Simulation summary

crystal  space group  case  experimental value  method  remark  result
TaW  -  (010) film, about 9 Å thick ({110} on the underlying cubic axes)  -  PW91  -  DOS near E$_F$ (about ±0.2 eV) 0.811 states/eV per atom
(110) B2 AlPt surface  #221  6.5 Å film  -  DFT-PBEsol  -  specific surface energy 1.2 J/m^2
rhombohedral perovskite LaGaO$_3$  -  -  LaGaO3 (Pnma): band gap 4.4 eV  revPBE  -  theoretical band gap 3.1 eV
2H-GaP  -  -  GaP (F-43m): volume 20.24 Å³/atom (diffraction)  PET-OMat-S (machine-learned potential)  -  atomic volume 21 Å^3/atom
SiP$_2$  #55  neutral native Si interstitial, 48-atom cell, P-rich  -  PBE+D3  doubtful: it includes the strain energy of another functional's geometry  formation enthalpy 2.9 eV
SrCuSb  #194  Ge-for-Sb substitution, 1 in 8  -  DFT-r2SCAN  -  unit-cell parameter a 4.468 Å; cell length c 8.972 Å; ⟨d⟩ from the doped site to its 3 NNs 2.438 Å; change in cell volume per atom -1.151 %
D022 VNi3  I4/mmm  (100) surface, 7.1 Å film  -  WC  -  DOS near E$_F$ (about ±0.2 eV) 1.252 states/eV per atom
(110) AgCuNiSn surface  #216  6.6 Å film  -  DFT-PBE  -  specific surface energy 0.9 J/m^2
ScGe$_2$SbS$_5$  #156  2D sheet, 1 layer  -  DFT (LDA)  -  theoretical smallest direct gap 0.783 eV
W$_2$AlSi$_3$  #99  Ge-for-Si substitution (next to 4 Al, 1 Si and 5 W), 1 in 12  -  DFT-PBE  -  unit-cell parameter a 3.240 Å; cell length c 8.124 Å; ⟨d⟩ from the doped site to its 10 NNs 2.707 Å; change in cell volume per atom 0.698 %
InGaSSe  R3m  sheet, 3 layers  -  PET-OMAD-S+D3(BJ) (machine-learned potential)  -  energy of cleavage 0.5 J/m^2
(100) GeSi$_5$ surface  #44  3.9 Å film, hydrogen-capped  -  DFT (LDA)  -  valence band maximum below the vacuum level 5.2 eV